* CsTi9Al2Bi3 (P-3m1): r²SCAN+rVV10 calculated VBM–CBM gap 0.00 eV
* In3W4Se11 (P321): vdW-DF3-opt2 calculated VBM–CBM gap 1.01 eV
* Bi3Ge5PoO15(BO3) (P1): r²SCANh calculated VBM–CBM gap 4.54 eV
* NdCu4P2 (Pnnm): LDA (remark: 4f levels left out) calculated VBM–CBM gap 0.00 eV
* ZnAlCrSe4 (Imma): HSE06 calculated VBM–CBM gap 1.84 eV
* Ca26ThC27Se9 (P-6m2): B3LYP calculated VBM–CBM gap 1.24 eV
* AgAuSc2O4 (Pbcm): HSE06 calculated VBM–CBM gap 3.33 eV
* CuZnGaSi3S3 (C2/m): HSE06 calculated VBM–CBM gap 0.49 eV
* Mg2ScSbN4 (P2/c): r²SCAN+rVV10 calculated VBM–CBM gap 2.83 eV
* Zn2Mo3O8 (P6_3mc), start: r²SCAN: GW (G0W0 from r²SCAN) calculated VBM–CBM gap 2.93 eV; vs observed: band gap 1.75 eV (polar hexagonal A2Mo3O8 (kamiokite type), single crystal, optical transmittance)
* NaCrTiO4 (Pmmn): r2SCAN calculated VBM–CBM gap 1.94 eV
* K2O2 (P-62m): HSE06 calculated VBM–CBM gap 4.09 eV
* Cd2SnSiAs4 (I-4): DD-RSH-CAM with spin-orbit coupling calculated VBM–CBM gap 0.91 eV
* Be2SiO4 (R-3): HSE06 calculated VBM–CBM gap 7.91 eV; vs observed: band gap 8.5 eV (single crystal, 300 K, estimate from VUV reflection and luminescence excitation spectra)
* As2Se3 (Pna2_1): HSE06 calculated VBM–CBM gap 2.26 eV; vs observed: As2Se3 (amorphous): optical gap 1.77 eV
* calcio-olivine (Ca2SiO4): HSE06 calculated VBM–CBM gap 5.94 eV
* Ag2Al6AsP3S4 (P2/m): HSE06 calculated VBM–CBM gap 2.85 eV
* TiTaNi6 (I4/mmm), spin polarization neglected: r2SCAN calculated VBM–CBM gap 0.00 eV
* KMnS2 (Pnma): HSE06 calculated VBM–CBM gap 1.85 eV
* CuZnGa2Si3BN8 (Pc): HSE06 calculated VBM–CBM gap 3.57 eV
* Sc2Sn3Br12 (R3c): HSE06 calculated VBM–CBM gap 3.55 eV
* CaSiAs2 (I-42d): DD-RSH-CAM with spin-orbit coupling calculated VBM–CBM gap 1.57 eV
* Pb2PdSn3O12 (Cmmm): HSE06 calculated VBM–CBM gap 2.01 eV
* Dy2O3 (Pnma): r2SCAN (remark: 4f levels left out) calculated VBM–CBM gap 3.21 eV; vs observed: Dy2O3 (Ia-3): band gap 4.9 eV (optical edge)
* CsNa2Hf6N9 (C2/m): HSE06 calculated VBM–CBM gap 2.60 eV
* Cs2CuMnSe2S2 (Fdd2): HSE06 calculated VBM–CBM gap 0.76 eV
* Y2(CN2)NCl (Cmmm): HSE06 calculated VBM–CBM gap 2.99 eV
* Hf3CBi2N (R3m): r2SCAN calculated VBM–CBM gap 0.00 eV
* Mg4Fe7Cr(SO4)8F8 (P-1): r²SCAN+U calculated VBM–CBM gap 1.78 eV
* BaAu2SiSe4 (I222): HSE06 calculated VBM–CBM gap 1.36 eV
* Zn7GeF16 (Pm): HSE06 calculated VBM–CBM gap 4.24 eV
* ThTaN3 (Pnma): PBEsol calculated VBM–CBM gap 2.10 eV